crystal; space group; case; functional; remark; result; measured
EuNb8O14; Pbam; -; DFT-r2SCAN; -; "density 6.58 g/cm³; signed distance to the hull of all other phases (positive above) -23 meV atom⁻¹; cohesive energy 6.82 eV per atom; density of states at the Fermi level 0.18 per eV per atom"; -
chalcopyrite As2SiZn; -; (102) face; r2SCAN+rVV10; -; γ_surf 0.95 J/m²; -
Mg5SeS4; R-3m; -; DFT-r2SCAN; or more; highest hole effective mass in any crystal direction 50 m_e; -
alpha-Cd3P2; P42/nmc; -; r2SCAN+rVV10; -; V/N 23.5 Å³/atom; Cd3P2 (Pn-3m): volume 22.25 Å³/atom (diffraction)
NSi3Zr5; P6_3/mcm; (11-22) face; the study of adsorption in HSE06+D4 (starting from r2SCAN's structures); -; CO adsorption energy (HSE06+D4) -3.02 eV; -
Ge3Sc; Cmcm; -; DFT-PBEsol; -; V/N 17.9 Å³/atom; -
Al2O5Sr2; Ima2; -; r2SCAN+rVV10; -; ΔEf -3.28 eV per atom; -
YAu3(NO2)4(NO3)16; P-1; -; HSE06+D3; -; net magnetic moment μ 0.00 μ_B/atom; -
Sr2(O2)F2; C2/m; (001) surface; r2SCAN+rVV10; -; ionization energy 4.92 eV; -
Li2O; Fm-3m; -; an optimally tuned hybrid; -; computed bandgap 8.42 eV; band gap 8.0 eV
FSbSrZn; P4/nmm; -; DFT-r2SCAN; -; "rigidity modulus 18 GPa; Young modulus 49 GPa"; -
β-CdP2; P4_32_12; -; DFT-PBEsol; -; "⟨γ⟩_Wulff 0.62 J/m²; proportion of the equilibrium particle surface occupied by the dominant facet type 34 %; flatness of the Wulff polyhedron 1.24; elongation of the equilibrium morphology 1; sphericity (Wulff construction) 0.92; nanoparticle formation energy (size 5 nm) -0.010 eV per atom"; -
Ag15Ti; Pmmm; -; DFT-r2SCAN; -; net magnetic moment μ 0.00 μ_B/atom; -
MoO4Zr; I4_1/amd; -; HSEsol; -; ΔEf -2.76 eV per atom; -
Ba3O7Zr2; I4/mmm; (001) face; RPBE; on (001), next to Ba and O; "activation barrier Ea for dissociating gaseous H2 on the surface, calculated with the RPBE functional 0.23 eV; RPBE transition-state energy for H2 dissociation 0.23 eV; RPBE dissociative adsorption energy of H2 (adjacent fragments) 0.17 eV"; -
Hg9Mg7O16; C2/m; nonmagnetic calculation; B3LYP; -; ΔEf -1.42 eV per atom; -
Ca2Hf7O16; R-3; neutral O vacancy defect (v_O); DFT-r2SCAN; -; "vacancy formation energy of the most electronegative element 6.20 eV; total magnetic moment change ΔM upon vacancy formation 0.00 Bohr magnetons"; -
AgAsF6; Fm-3m; -; DFT-HSE06; -; computed direct band gap 3.91 eV; -
AlCdGa10Hf4; P4mm; -; r2SCAN+rVV10; -; "elongation of the equilibrium morphology 1; flatness of the Wulff polyhedron 1.04; ⟨γ⟩_Wulff 1.39 J/m²; nanoparticle formation energy (size 5 nm) -0.176 eV per atom; sphericity (Wulff construction) 0.93; contribution of {001} to the surface area of the equilibrium crystal shape (ECS) 10.8 %"; -
FeIn31Se16Sn16; P2; -; r2SCAN+rVV10; -; "density 5.45 g/cm³; signed distance to the hull of all other phases (positive above) 79 meV atom⁻¹; cohesive energy 3.16 eV per atom; density of states at the Fermi level 0.01 per eV per atom"; -
BeSe4Zn3; I-42m; -; DFT-r2SCAN; -; "Eb (hydrogenic donor) 28.2 meV; hydrogenic donor radius 28.1 Å; ε_static (point-charge screening) 9.1"; -
BiGd3O3; C2/m; -; DFT-r2SCAN; -; "elongation of the equilibrium morphology 1.02; flatness of the Wulff polyhedron 1.148; proportion of the equilibrium particle surface occupied by the dominant facet type 42 %; ⟨γ⟩_Wulff 0.77 J/m²; nanoparticle formation energy (size 5 nm) -2.836 eV per atom; sphericity (Wulff construction) 0.90"; -
GeMn2O4; Pnma; -; DFT-r2SCAN; -; "rigidity modulus 44 GPa; Young modulus 118 GPa"; -
Ac2S3; Pnma; -; DFT-r2SCAN; -; computed bandgap 1.70 eV; -
O2SnZn; C2/m; -; DFT-HSE06; -; "computed direct band gap 2.81 eV; computed band-gap energy (incl. SOC) 2.39 eV"; -
calcite-type BInO3; R-3c; neutral B vacancy defect (v_B); DFT-r2SCAN; -; total magnetic moment change ΔM upon vacancy formation 1 Bohr magnetons; -
MoO3Sc; R-3; -; r2SCAN+U; -; "rigidity modulus 72 GPa; Young modulus 193 GPa"; -
As3Be2PSn2; C2; -; DFT-HSE06; -; computed direct band gap 1.54 eV; -
Ba4Fe4O11; Amm2; -; DFT-HSE06; -; "computed direct band gap 1.62 eV; computed band-gap energy (incl. SOC) 1.60 eV"; -
CuMgPt6; Fm-3m; (111) face; DFT-r2SCAN; -; γ_surf 1.59 J/m²; -
Ni4O9Ta2; Pbcn; (101) face; DFT-r2SCAN; -; γ_surf 1.40 J/m²; -
Zn3P2S8; C2; (11-1) surface; DFT-r2SCAN; -; γ_surf 0.18 J/m²; -